{"compound": "CsCrBr3", "space_group": "No. 12", "method": "PBEsol", "volume [Å³/atom]": 31, "measured": "CsCrBr3 (P63mc): volume = 32.44 Å³/atom (diffraction)"}
{"compound": "Ga2PAs", "space_group": "No. 115", "method": "LDA", "volume [Å³/atom]": 21}
{"compound": "Mn6IrNiN2", "space_group": "No. 123", "method": "PBE", "volume [Å³/atom]": 10}
{"compound": "rhombohedral BaTiO3", "method": "rigid-ion Morse (force field)", "remark": "doubtful", "volume [Å³/atom]": 13, "measured": "volume = 12.84 Å³/atom (diffraction)"}
{"compound": "Ag2In2SSe3", "space_group": "No. 5", "method": "LDA", "volume [Å³/atom]": 26}
{"compound": "w-BN", "space_group": "No. 186", "system": "uniaxial strain ε = +1% along [0001]", "method": "PBE", "volume [Å³/atom]": 6, "measured": "unstrained BN (F-43m): volume = 5.91 Å³/atom (diffraction)"}
{"compound": "Rh3Cu3Ni2", "space_group": "No. 166", "method": "PBE", "volume [Å³/atom]": 13}
{"compound": "Ga7InP8", "space_group": "P3m1", "method": "r2SCAN", "volume [Å³/atom]": 21}